First-principles data

Q: What does DFT (r2SCAN) give for Ti2CSi [Pmmn]?
A: The ρ_calc is 4.255 g/cm3, the mean distance to the closest neighbouring atom is 2.190 Å, the length of lattice vector a is 3.003 Å, the lattice parameter b is 4.845 Å, the lattice constant c is 7.287 Å and the average distance from the Ti site to its first coordination shell is 2.308 Å.

Q: What does DFT (PBEsol) give for GaAuScHf [F-43m]?
A: The ρ_calc is 10.94 g/cm3, the mean distance to the closest neighbouring atom is 2.891 Å, the length of lattice vector a is 6.676 Å and the ⟨d⟩ from the Hf site to its 8 NNs is 2.891 Å.

Task: estimate the DFT (PBEsol) result for ZrSiC2 [Cm].
Answer: ρ_calc 4.526 g/cm3, mean distance to the closest neighbouring atom 1.975 Å, length of lattice vector a 5.724 Å, lattice parameter b 3.305 Å, lattice constant c 22.33 Å and interaxial angle β in the conventional cell 95.04 °

Task: estimate the DFT (PBE) result for CsPbI3 [I4/mcm].
Answer: ρ_calc 4.712 g/cm3, mean distance to the closest neighbouring atom 3.385 Å, length of lattice vector a 8.850 Å, lattice constant c 12.97 Å and ⟨d⟩ from the I site to its 2 NNs 3.235 Å

Task: estimate the DFT (r2SCAN) result for Ta2Se5 [Cmmm].
Answer: ρ_calc 6.322 g/cm3, mean distance to the closest neighbouring atom 2.502 Å, length of lattice vector a 5.136 Å, lattice parameter b 15.55 Å, lattice constant c 4.977 Å and average distance from the Se site to its first coordination shell 2.541 Å

Q: What does DFT (PBEsol) give for HfZrN2 [P4/mmm]?
A: The ρ_calc is 10.69 g/cm3, the mean distance to the closest neighbouring atom is 2.260 Å, the length of lattice vector a is 3.199 Å, the lattice constant c is 4.520 Å and the ⟨d⟩ from the Hf site to its 6 NNs is 2.261 Å.

Task: estimate the DFT (PBEsol) result for tetragonal zirconia.
Answer: ρ_calc 6.150 g/cm3, mean distance to the closest neighbouring atom 2.074 Å, length of lattice vector a 3.585 Å, lattice constant c 5.178 Å and ⟨d⟩ from the Zr site to its 4 NNs 2.074 Å
In experiments on ZrO2 (P42/nmc), the density is 6.1 g/cm³ (tetragonal) and a = 3.592, c = 5.179 Å (diffraction).

Task: estimate the DFT (PBEsol) result for NiIr3Si8 [R-3m].
Answer: ρ_calc 8.077 g/cm3, mean distance to the closest neighbouring atom 2.410 Å, length of lattice vector a 3.953 Å, lattice constant c 39.20 Å and ⟨d⟩ from the Ir site to its 8 NNs 2.448 Å